Simulation summary

PBEsol predicts that CdZn5S3Se3 in P3m1 has an elastic stiffness constant C13 of 42.11 GPa, an elastic stiffness constant C33 of 130.5 GPa, an elastic stiffness constant C44 of 21.97 GPa and a Poisson's ratio from the Hill-averaged bulk and shear moduli of 0.326.

PBE gives tetragonal O8 Si1 Sn1 Zr2 in #119 an elastic stiffness constant C13 of 131.5 GPa, an elastic stiffness constant C33 of 389.5 GPa, an elastic stiffness constant C44 of 49.70 GPa, a Poisson's ratio from the Hill-averaged bulk and shear moduli of 0.347, a polycrystalline longitudinal sound velocity of 7.283 km s⁻¹ and a transverse acoustic velocity v_T in polycrystalline form of 3.525 km s⁻¹.

PBEsol gives tetragonal As1 Ca4 O1 Sb1 in #107 an elastic stiffness constant C13 of 27.86 GPa, an elastic stiffness constant C33 of 86.36 GPa, an elastic stiffness constant C44 of 33.55 GPa, a Poisson's ratio from the Hill-averaged bulk and shear moduli of 0.218, a polycrystalline longitudinal sound velocity of 5.262 km s⁻¹ and a transverse acoustic velocity v_T in polycrystalline form of 3.161 km s⁻¹.

PBE predicts that tetragonal C1 Hf1 N1 Ti1 in #123 has an elastic stiffness constant C13 of 115.5 GPa, an elastic stiffness constant C33 of 605.0 GPa, an elastic stiffness constant C44 of 191.9 GPa, a Poisson's ratio from the Hill-averaged bulk and shear moduli of 0.195, a polycrystalline longitudinal sound velocity of 7.408 km s⁻¹ and a transverse acoustic velocity v_T in polycrystalline form of 4.560 km s⁻¹. Measurements on C1 Hf1 N1 Ti1 (alloy, Fm-3m) find a Poisson's ratio of 0.21 (sound velocity).

PBE predicts that tetragonal Ge5 N8 Si1 in #82 has an elastic stiffness constant C13 of 150.9 GPa, an elastic stiffness constant C33 of 281.5 GPa, an elastic stiffness constant C44 of 153.7 GPa, a Poisson's ratio from the Hill-averaged bulk and shear moduli of 0.266 and an empirical Vickers hardness estimate of 16.22 GPa.

rVV10 gives rhombohedral Bi2 Ge1 S2 Te2 in #160 an elastic stiffness constant C13 of 21.15 GPa, an elastic stiffness constant C33 of 39.44 GPa, an elastic stiffness constant C44 of 22.71 GPa and a Poisson's ratio from the Hill-averaged bulk and shear moduli of 0.275.

PBE predicts that rhombohedral Ni1 Sb2 Sn1 in #160 has an elastic stiffness constant C13 of 38.31 GPa, an elastic stiffness constant C33 of 69.37 GPa, an elastic stiffness constant C44 of 4.82 GPa, a Poisson's ratio from the Hill-averaged bulk and shear moduli of 0.426, a polycrystalline longitudinal sound velocity of 3.213 km s⁻¹ and a transverse acoustic velocity v_T in polycrystalline form of 1.155 km s⁻¹.

GFN1-xTB (tight binding) gives trigonal C6 Si5 Sn1 in #156 an elastic stiffness constant C13 of 82.82 GPa, an elastic stiffness constant C33 of 425.6 GPa and an elastic stiffness constant C44 of 96.19 GPa.

PBEsol gives tetragonal Pb1 Pd1 Ru1 Zn1 in #99 an elastic stiffness constant C13 of 120.2 GPa, an elastic stiffness constant C33 of 207.7 GPa, an elastic stiffness constant C44 of 41.93 GPa, a Poisson's ratio from the Hill-averaged bulk and shear moduli of 0.371, a polycrystalline longitudinal sound velocity of 4.085 km s⁻¹ and a transverse acoustic velocity v_T in polycrystalline form of 1.851 km s⁻¹.

PBEsol predicts that rhombohedral Au1 Co1 Hf2 Sn2 in #160 has an elastic stiffness constant C13 of 89.49 GPa, an elastic stiffness constant C33 of 238.2 GPa and an elastic stiffness constant C44 of 73.40 GPa.

PBE predicts that tetragonal Be1 Se5 Zn4 in #119 has an elastic stiffness constant C13 of 47.46 GPa, an elastic stiffness constant C33 of 89.17 GPa, an elastic stiffness constant C44 of 39.80 GPa, a Poisson's ratio from the Hill-averaged bulk and shear moduli of 0.285, a polycrystalline longitudinal sound velocity of 4.522 km s⁻¹ and a transverse acoustic velocity v_T in polycrystalline form of 2.478 km s⁻¹.

PBE+D3(BJ) gives rhombohedral I4 Pb1 Sn1 in #166 an elastic stiffness constant C13 of 8.72 GPa, an elastic stiffness constant C33 of 19.19 GPa and an elastic stiffness constant C44 of 6.25 GPa.